Simulation summary

We ran r²SCAN on RhAuSn2 [P-3m1] and found that its ΔHf is -0.34 eV/atom. When Sc2Au2InSn [P-4m2] is calculated with r²SCAN, the calculated Eg is 0.00 eV. We ran r²SCAN on Zn11BeTe2Se10 [P3m1] and found that its density ρ is 5.28 g/cm^3 and its cohesive energy of the solid is 2.85 eV/atom. We ran PET-OMATPES, in a cluster expansion on structures that the potential relaxed and DFT didn't on TiV2Tc2Co [P-3m1] (pair: Co Tc) and found that its critical temperature for disordering predicted by a machine-learned interatomic potential's cluster expansion is 260 K, its onset temperature of the fully disordered phase (ML-potential cluster expansion) is 320 K, its antisite fraction at 1000 K from an MLIP-based cluster expansion is 66.7 % and its ordering energy from an MLIP-based cluster expansion is 7 meV per atom. When double perovskite Ba2NiMoO6 [Fm-3m] is calculated with r²SCAN, the maximum local magnetic moment is 1.66 Bohr magnetons, the saturation magnetisation μ_0M_s is 0.00 T and the min(E_non-FM) − EFM is -27 meV per magnetic atom. Experiment gives Ba2NiMoO6 (Fm-3m) an ordered moment of 2.04 μB (for Ni, neutron powder diffraction). We ran r²SCAN on Hg6SnAs2S2F6 [P3m1] and found that its density ρ is 6.37 g/cm^3, its energy relative to the most stable decomposition products is -13 meV per atom and its cohesive energy of the solid is 2.61 eV/atom. We ran r²SCAN on Fe2TaGa [Fm-3m] and found that its maximum local magnetic moment is 1.99 Bohr magnetons, its saturation magnetisation μ_0M_s is 0.00 T, its Fermi-level spin polarization magnitude is 0.00 % and its min(E_non-FM) − EFM is -14 meV per magnetic atom. We ran r²SCAN on Ti3Al5 [C2/m] and found that its V/N is 15.8 A^3/atom. When CaY2HfSe6 [Fdd2] is calculated with G₀W₀@r2SCAN (with r2SCAN's spin-orbit coupling added), the calculated lowest direct G₀W₀ quasiparticle gap including SOC is 2.32 eV and the calculated offset of the smallest direct gap above the band gap in G0W0 with SOC is 0.00 eV. We ran r2SCAN+rVV10 on NaHf4Cu2Si4P2Se2Cl [I4/mmm] and found that its density ρ is 7.36 g/cm^3, its energy relative to the most stable decomposition products is 49 meV per atom, its cohesive energy of the solid is 5.35 eV/atom and its DOS at EF is 0.15 per eV per atom. When Zr4Ge4Sb3As [P4mm] is calculated with r²SCAN, the V/N is 20.6 A^3/atom. We ran DD-RSH-CAM with spin-orbit coupling on BaZn(PO4)F [P2_1/c] and found that its calculated bandgap difference (lowest direct − fundamental, DD-RSH-CAM) is 0.00 eV. We ran G₀W₀@r2SCAN on BiTaO4 [P-1] and found that its calculated Eg^G₀W₀ is 4.39 eV. Experimentally, it has a band gap of 2.77 eV (powder, UV-visible diffuse reflectance). When Ba2SF2 [P-3m1] is calculated with HSE06, the calculated Eg is 4.44 eV. We ran r²SCAN on interstitial H in Mo7TcGe8Si8 [I4mm] and found that its binding energy for single-H insertion is -1.21 eV, its volume change on inserting one H atom is 3.7 Å³ and its change in total magnetic moment of the cell on adding one H atom is 0.00 Bohr magnetons. When a neutral vacant O site (VO) in Ba2PbHfO6 [R-3] (O-rich) is calculated with r²SCAN, the formation energy is 3.12 eV. When a (2 1 3) slab of Hf2Ni2InSb [I-42d] (no spin) is calculated with r²SCAN (remark: may be polar), the specific surface energy is 2.02 J/m2. When SrNdON [P4/nmm] is calculated with r²SCAN, the bulk modulus is 92 GPa. When ThGe [P6_3/mmc] is calculated with r²SCAN, the bulk modulus is 84 GPa. We ran rev-vdW-DF2 on AlSeF7 [P-1] and found that its V/N is 14.7 A^3/atom. We ran HSE06 on BeNiO3 [R-3] and found that its calculated minimum vertical gap between the valence and conduction bands is 3.12 eV. We ran r²SCAN on Na2CdO2 [I4/mmm] and found that its density ρ is 4.15 g/cm^3, its energy relative to the most stable decomposition products is 79 meV per atom and its cohesive energy of the solid is 3.05 eV/atom. When ordered In0.5Ga0.5Te [Pnnm] is calculated with HSE06, the net spin moment is 0.00 μ_B/atom. We ran r²SCAN on a (1 1 2) slab of ordered Hf0.5Zr0.5Fe2Si [P4/mmm] (no spin) and found that its WF is 4.12 eV. When FeSbS [P2_1/c] is calculated with r2SCAN+rVV10, the ΔHf is -0.29 eV/atom. When TaCoNi2 [Amm2] is calculated with r²SCAN, the density ρ is 12.49 g/cm^3, the energy relative to the most stable decomposition products is 12 meV per atom, the cohesive energy of the solid is 5.75 eV/atom and the DOS at EF is 0.24 per eV per atom. When the (041) surface of Sc5Ir4Ga [Cmmm] is calculated with r²SCAN, the specific surface energy is 1.95 J/m2. We ran r²SCAN on Ta2W2As [P4mm] and found that its bulk modulus is 156 GPa. When LiScTiO4 [P4_122] is calculated with r²SCAN, the V/N is 11.0 A^3/atom. When a (1 1 1) slab of K3LuF6 [Ia-3] is calculated with r2SCAN+rVV10, the ionization energy is 6.79 eV. We ran r2SCAN+rVV10 on Sr2La2Se5 [P-3m1] and found that its elastic shear modulus is 14 GPa and its modulus of elasticity in tension is 36 GPa. We ran r²SCAN on a (1 0 2) slab of Ca4MnSi3 [I4/mcm] and found that its specific surface energy is 0.84 J/m2.